DFT results

compound; symmetry; system; measured; method; remark; calculated band gap [eV]
NpGa3; P4/mmm; -; -; BEEF-vdW; not the ground state; 0.00
ruthenium tetraoxide (RuO4); C2/c; -; -; DFT (LDA); -; 2.02
CoPtCu5; Cm; +2% biaxial strain in the (001) plane; -; DFT-r2SCAN; -; 0.00
MgCu5S5Se; P3m1; +0.75% biaxial strain in the (0001) plane; -; DFT-HSE06; -; 0.00
rhombohedral tetraaluminium tricarbide; R-3m; +2.25% shear strain between [0001] and [11-20]; unstrained Al4C3 (R-3m): band gap = 2.3 eV (single crystal, optical absorption); DD-RSH-CAM; -; 2.26
VMoPd8; P4/m; -; -; BLYP; -; 0.00
Zr2Nb2Ta4SiGe3; I4mm; +1.6% uniaxial strain along [001]; -; r²SCAN-L; -; 0.00
NiAs-type palladium monotelluride; -; +0.75% shear strain between [1-100] and [0001]; unstrained PdTe (P63/mmc): band gap = 0 eV (a metal, no gap); WC; -; 0.00
GaAl5P5As; P3m1; -1.2% biaxial strain in the (0001) plane; -; MS2; -; 1.48
C4H5N3O2; P1; +3% uniaxial strain along [100], other dimensions held; -; HSE06+D3; -; 3.45
TlHBr2; I4/mcm; -; -; SG4; -; 2.13
MgPb4S5; R-3m; -1% uniaxial strain along [11-20]; -; DFT-PBEsol; doubtful: the gap is so narrow that the bands may be crossed or inverted; 0.07
Nb5Ta; P-62m; -; -; HSE12s+SOC; -; 0.00
NbMo; C2/m; -; -; DFT-HSE06; -; 0.00
Cd2SeTe; P3m1; -; -; HSE06@PBE; -; 0.88
Mg6Se5S; P-62m; -; -; DFT-HSE06; -; 3.49
Sn2HfF8; C2/m; +0.75% biaxial strain in the (001) plane; -; DFT-HSE06; -; 5.10
GeZrO3; R3m; -; -; rSCAN; -; 3.94
BaSrCd4O6; C2/m; on the lattice of BaSrCa4O6; -; DFT-HSE06; -; 2.10
C4H8N2O2Se; P-1; -1.5% uniaxial strain along [010]; -; r²SCAN+D3(BJ); -; 2.55
Ag7Al; Fm-3m; -; -; WC; -; 0.00
C18H8N4O2; C2/m; at 1.5 GPa; -; HSE06+D3; -; 2.72
3R graphite (carbon); -; -; C (adamantine): band gap = 5.6 eV (300 K); SCC-DFTB+LJ (tight binding); -; 0.00
elemental sulfur (S); P4_2/mnm; at 4 GPa; S (Fddd) at ambient pressure: band gap = 2.5 eV; M06-SX; -; 0.00